Simulation summary

formula & space group & method & bulk modulus [GPa] & measured \\
\hline
SrGaSiH & P3m1 & PET-OMAD-S (machine-learned potential) & 52 & - \\
rock-salt RbF & Fm-3m & PBEsol & 29 & bulk modulus = 30.1 GPa (4.2 K) \\